First-principles data

Formula; Space group; System; Method; Remark; Result; experiment
Sn₃Pt₂S₁₀; #164; -; r2SCAN0; -; "calculated widest gap near the Fermi level 1.955 eV; calculated gap between filled and empty levels 1.955 eV"; -
Cd₄SiSe₆; #9; -; OFR2; -; "calculated widest gap near the Fermi level 1.009 eV; calculated gap between filled and empty levels 1.009 eV"; band gap = 1.74 eV (single crystal, direct, photocurrent quantum yield spectra)
HfVSi₂O₇; #5; -; B1WC; -; "calculated widest gap near the Fermi level 2.938 eV; calculated gap between filled and empty levels 2.938 eV; largest spin moment on one atom 2.645 μB"; -
Zn₃V₂O₈; #64; Te(Zn) (site 1 of 2), 1 in 6; DD-RSH-CAM; doubtful; calculated widest gap near the Fermi level 2.985 eV; undoped Zn3V2O8 (Cmce): band gap = 2.96 eV (powder, UV-vis absorption edge with integrating sphere)